Computed values

Calculations on BaMg4GeSb2 (No. 166) with HSEsol yield a volume of 27.6 Å³/atom.
Calculations on FeF2 (C2/m) with r2SCAN+U yield a volume of 12.2 Å³/atom. As measured, FeF2 (P42/mnm) has a volume of 12.17 Å³/atom (diffraction).
Calculations on Cs3Co2O5 (No. 6) with r2SCAN+U yield a volume of 21.6 Å³/atom.
Calculations on Mn2(CN2)N (R-3m) with DFT (r2SCAN) yield a volume of 10.2 Å³/atom.
Calculations on LiZnAl4Sb5 (No. 82) with DFT (r2SCAN) yield a volume of 27.1 Å³/atom.
With r2SCAN+rVV10, we obtain for LuMg2InTe5 (P3m1) a volume of 30.3 Å³/atom.
With DFT (r2SCAN), we obtain for ScC8N (No. 51) a volume of 11.1 Å³/atom.
With DFT (r2SCAN), we obtain for La2CoO2Se2 (P42/nmc) a volume of 20.4 Å³/atom.
Calculations on TiNi4Zn3 (No. 229) with DFT-PBE yield a volume of 12.4 Å³/atom.
Calculations on Cs2P2S6 (No. 71) with r2SCAN+rVV10 yield a volume of 29.4 Å³/atom.
Calculations on La3Ir2Au (R-3c) with DFT (r2SCAN) yield a volume of 26.5 Å³/atom.
Calculations on LiTl2RhCl6 (No. 164) with r2SCAN+rVV10 yield a volume of 23.7 Å³/atom.
Calculations on NaCuSe (P63/mmc) with DFT (r2SCAN) yield a volume of 19.8 Å³/atom. As measured, NaCuSe (P4/nmm) has a volume of 19.11 Å³/atom (diffraction).
Calculations on Re2NiOs (Ama2) with DFT (r2SCAN) yield a volume of 13.4 Å³/atom.
Calculations on BaSnS2 (No. 14) with r2SCAN+rVV10 yield a volume of 29.2 Å³/atom. Experiment gives it a volume of 28.57 Å³/atom (diffraction).
With DFT-PBE, we obtain for γ-silver sulfoiodide a volume of 24.1 Å³/atom. Measurements on Ag3SI (R3) find a volume of 23.06 Å³/atom (diffraction).
With DFT (r2SCAN), we obtain for V3Re3FeSi (No. 160) a volume of 13.1 Å³/atom.
Calculations on RbNb3O6 (No. 189) with DFT-PBE yield a volume of 16.6 Å³/atom.
With DFT (r2SCAN), we obtain for Ba4InNbO8 (No. 65) a volume of 16.6 Å³/atom.
Calculations on La2ZnO2Cl4 (No. 115) with DFT (r2SCAN) yield a volume of 21.5 Å³/atom.
Calculations on Cs3AuSn4 (No. 59) with DFT (r2SCAN) yield a volume of 43.9 Å³/atom.
Calculations on KAs2F7 (No. 44) with r2SCAN+rVV10 yield a volume of 15.5 Å³/atom.
With DFT-PBE, we obtain for CeMg2Si2 (P4/mmm) a volume of 20.8 Å³/atom. Experiment gives CeMg2Si2 (P4/mmm) a volume of 20.83 Å³/atom (diffraction).
Calculations on Ni2MnO4 (Imma) with DFT (r2SCAN) yield a volume of 9.8 Å³/atom.